Computed values

DFT-LDA run on magnesium germanium nitride in #160 finished: isotropic shear modulus μ (Hill approximation) = 74.49 GPa, VRH Young's modulus = 191.5 GPa, elastic stiffness c11 = 280.2 GPa, elastic stiffness c12 = 99.59 GPa, elastic stiffness c13 = 64.61 GPa
r²SCAN run on Hf1 N1 Zr1 in #65 finished: DOS within ~0.2 eV of E_F = 0.411 states/eV per atom
r2SCAN+SOC run on Se2 Sn5 Te3 in #166 (remark: doubtful: it includes the strain energy of another functional's geometry) finished: formation energy from the elements = -0.31 eV per atom
MACE-MPA-0 (machine-learned potential) run on Al2 Sn2 Sr3 in #71, +3% biaxial strain in the (001) plane finished: atomic volume = 33.0 Å^3/atom [measured: unstrained Al2 Sn2 Sr3 (Immm): volume 31.21 Å³/atom (diffraction)]